DFT results

When Ca4GeN4 (P21/c) is measured, a = 9.282, b = 6.043, c = 11.161 Å (on the paper's own axes). Ca4GeN4 in P21/c was studied in GGA-PBEsol, where its unit-cell parameter a equals 9.174 angstrom, its lattice constant b equals 5.993 angstrom, its c lattice constant equals 11.04 angstrom and its angle between the a and c axes of the conventional cell equals 116.3 degrees.

Within GGA-PBEsol, substitutional Al on the Zn site (Al<sub>Zn</sub>) in Mg<sub>2</sub>ZnS<sub>3</sub> in P-3m1, #164 (1 in 4) is found to have a unit-cell parameter a of 3.633 angstrom, a c lattice constant of 8.872 angstrom, an average distance from the dopant site to its 6 nearest neighbors of 2.483 angstrom and a change in average atomic volume of 0.328 %.

Within LDA, substitutional In on the Fe site (In<sub>Fe</sub>) (site 2 of 3) in MnFe<sub>5</sub>Se<sub>6</sub> in P-3m1, #164 (6.67% In) (remark: doubtful) is found to have a unit-cell parameter a of 3.654 angstrom, a c lattice constant of 15.12 angstrom, an average distance from the dopant site to its 8 nearest neighbors of 2.652 angstrom and a change in average atomic volume of 7.303 %.

Substitutional Fe on the Rh site (Fe<sub>Rh</sub>) (site 2 of 3) in Ru<sub>7</sub>Rh<sub>3</sub> in P3m1, #156 (11.1% Fe) was studied in GGA-PBEsol, where its unit-cell parameter a equals 2.687 angstrom, its c lattice constant equals 21.28 angstrom, its average distance from the dopant site to its 12 nearest neighbors equals 2.656 angstrom and its change in average atomic volume equals -0.575 %.